| formula | symmetry | case | functional | result | observed |
|---|---|---|---|---|---|
| MgCu2 | P63/mmc | - | DFT (r2SCAN) | bulk elastic modulus 104 GPa | MgCu2 (Fd-3m): bulk modulus = 89.4 GPa (Voigt average from measured stiffnesses) |
| CdSn3GeTe2Se3 | P3m1 | - | r²SCANh | atomic volume 29.4 A^3/atom | - |
| PbSnO3 | R3c | - | r²SCAN+rVV10 | atomic volume 13.5 A^3/atom | PbSnO3 (Fd-3m): volume = 15.39 Å³/atom (diffraction) |
| Li2Ba3Zr(PO4)4 | P-3 | - | DFT (r2SCAN) | ν of the most intense IR absorption 968 cm-1; IIR of the most intense line 6273 km/mol per formula unit; total IR intensity per unit volume 53.65 km/mol per Å³; strongest IR peak intensity normalized to the sum of all IR intensities 31 %; frequency of the highest optical mode at q = 0 neglecting LO–TO splitting 1187 cm-1 | - |
| PtSiS | Pca21 | temperature: 300 | DFT (r2SCAN) | κph ∥ c (300 K, BTE, r2SCAN) 41.72 W/mK; κL(isotopically pure)/κL(natural) − 1 (r2SCAN, 300 K) 2.8 % | - |
| SnSb2Te4 | R-3m | temperature: 600, bands: hse06, doping: 19 | Boltzmann transport at a constant relaxation time (r²SCAN's bands fitted to HSE06's, with spin-orbit coupling) | Seebeck coefficient at 600 K and an electron concentration of 10¹⁹ cm⁻³ in the constant relaxation time approximation -197 uV/K; conductivity mass of electrons (n = 10¹⁹ cm⁻³, T = 600 K) 0.22 mₑ; n-type complexity factor Nv*K* at 600 K and n = 10¹⁹ cm⁻³ 1.4; doping-optimized n-type power factor at 600 K for a 10 fs scattering time 67.1 μW/(cm K²); doping-optimised n-type power factor along the most favourable axis at 600 K for a 10 fs scattering time 69.3 μW/(cm K²); n-type power factor anisotropy at 600 K (best-axis peak over worst-axis value at the same doping) 1.0 | - |
| Be2B2O5 | Pna21 | - | DD-r²SCANH | smallest vertical gap relative to the band gap Eg, both from DD-r2SCANH 0.46 eV | - |
| PdS | P42/mmc | - | r²SCAN+rVV10 | modulus of rigidity (G) 20 GPa; Young's modulus E 56 GPa | - |
| Co4Cr2O9 | P321 | - | DFT (r2SCAN) | calculated density 6.08 g/cm^3; ΔE vs. competing phases 20 meV atom⁻¹; cohesive energy 5.11 eV atom⁻¹ | - |
| Ba3Pd3Al2 | P-62m | - | DFT (r2SCAN) | principal component of the electric field gradient at the aluminum nucleus 3.42 10²¹ V/m²; field-gradient asymmetry (Vxx − Vyy)/Vzz at the Al nucleus 0.00; CQ(²⁷Al) 12.11 MHz | - |
| TmBN2 | R-3m | temperature: 300 | DFT (r2SCAN) | largest principal value of the r2SCAN BTE lattice thermal conductivity tensor at 300 K 42.72 W/mK; lattice contribution to the thermal conductivity at 300 K (directional average, single isotope per element, r2SCAN + BTE) 33.37 W/mK; four-phonon contribution to the total scattering rate of heat-carrying phonons at 300 K (BTE, r2SCAN) 7.4 %; MFP below which phonons contribute 50% of κ_lat at 300 K (r²SCAN, BTE) 180.9 nm; κph,a (300 K, r2SCAN BTE) 28.53 W/mK; phonon thermal conductivity along b at 300 K from r²SCAN Boltzmann transport calculations 28.53 W/mK | - |
| AsTe2 | P21/c | temperature: 900, bands: hse06, carriers: electrons, doping: 19 | r²SCAN's bands fitted to HSE06's (with spin-orbit coupling) | Eg used (HSE06+SOC) 0.88 eV | - |
| IrSb(20-21) surface | P63/mmc | - | DFT-PBEsol | specific surface energy 1.11 J/m² | - |
| MgSb | Pbca | - | r²SCAN+rVV10 | calculated density 4.31 g/cm^3; ΔE vs. competing phases 43 meV atom⁻¹; cohesive energy 2.66 eV atom⁻¹ | - |
| PdPtS2 | P42/m | - | Boltzmann equation in the hybrid HSE06 | relative coherence contribution to the lattice thermal conductivity at 300 K (BTE, HSE06) 0.00 %; κph anisotropy ratio (max/min, 300 K, HSE06-BTE) 1.31; phonon thermal conductivity κph in the direction where it is lowest, from the Boltzmann equation with HSE06 at 300 K 24.47 W/mK; HSE06 mean relative line width of the phonon modes at 300 K from the Peierls-Boltzmann equation 0.20 %; κl,avg (HSE06, T = 300 K) 29.6 W/mK | - |
| MgNiBe4 | F-43m | - | DFT (r2SCAN) | heat of formation -0.18 eV atom⁻¹ | - |
| Nb4VO5 | P4/mmm | - | DFT-PBEsol | heat of formation -2.09 eV atom⁻¹ | - |
| Sc3CS2 | C2/m | - | DFT (r2SCAN) | modulus of rigidity (G) 89 GPa; Young's modulus E 213 GPa | - |
| K3LiSi4 | Pnma | - | DFT (r2SCAN) | atomic volume 28.5 A^3/atom | - |
| Cu2Pd2O3 | I41/amd | temperature: 300 | Boltzmann equation in PET-MAD, on a structure that the potential relaxed and DFT didn't | average phonon thermal conductivity at 300 K from Boltzmann transport with an ML potential 13.41 W/mK; phonon thermal conductivity in the direction of highest conductivity at 300 K from Boltzmann transport calculations with an ML potential 14.69 W/mK; MLIP-BTE phonon thermal conductivity at 300 K, minimised over all directions 10.86 W/mK; highest-to-lowest directional ratio of lattice thermal conductivity κl at 300 K obtained by solving the BTE with a machine learning potential (MLP) 1.35; direction-averaged LTC in the isotopically pure limit at 300 K (MLP-based phonon BTE) 14.03 W/mK; average phonon linewidth-to-frequency ratio at 300 K from the Boltzmann transport equation with a machine-learned interatomic potential 0.75 % | - |
| Li3Mn4Co5Sb4 | P-43m | - | DFT (r2SCAN) | maximum on-site magnetic moment 3.64 μ_B; μ0M 0.97 T; abs(P(EF)) 39 %; energy of the lowest non-ferromagnetic order relative to the ferromagnetic state 25 meV per magnetic atom | - |
| Fe3NiPbSb12 | R-3 | - | DFT (r2SCAN) | net magnetization 0.00 μ_B/atom | - |
| Sn4SiTe5 | R3m | - | hybrid DFT (HSE06) | theoretical band-gap energy 0.36 eV | - |
| SnBi3Sb6 | R3m | - | r²SCAN+rVV10 | current spin polarization (I_maj − I_min)/(I_maj + I_min) 0.00 %; rms Fermi velocity 6.46 10⁵ m/s; lowest plasma frequency ωp along any direction 2.61 eV; resistivity–mean free path product 35.5 10⁻¹⁶ Ω m²; minimum ρλ over the transport axes 31.0 10⁻¹⁶ Ω m²; ρλ figure of merit along the least favorable axis 49.6 10⁻¹⁶ Ω m² | - |